Computed values

Crystal; experimental value; Functional; Volume [Å³ per atom]
wurtzite-derived beta-CuGaO₂; volume 11.90 Å³/atom (293 K, diffraction); HSE06 hybrid DFT; 12.0